rhombohedral TaSr3NaO6 (No. 167) by r²SCAN => net magnetic moment μ 0.00 Bohr magnetons per atom
orthorhombic SnCa2O4 (No. 55) by r2SCAN+rVV10 => mean atomic volume 12.9 Å^3/atom; vs experiment: volume 13.02 Å³/atom (diffraction)